Crystal; Space group; System; Method; Remark; Volume [Å³/atom]; experimental value
In4GaN3As2; R3m; at 10 GPa; DFT-PBE; doubtful: the cell's symmetry or starting geometry may have kept it from a lower structure; 17.9; -
CaCr2GeO6; Cc; -; PBE+U; -; 11.5; -
AgCuAl3; No. 8; under uniaxial strain of +1.6% in the [100] direction; DFT-r2SCAN; -; 15.2; -
chalcopyrite silver gallium diselenide; No. 122; -; vdW-DF2; -; 28.8; volume = 24.42 Å³/atom (diffraction)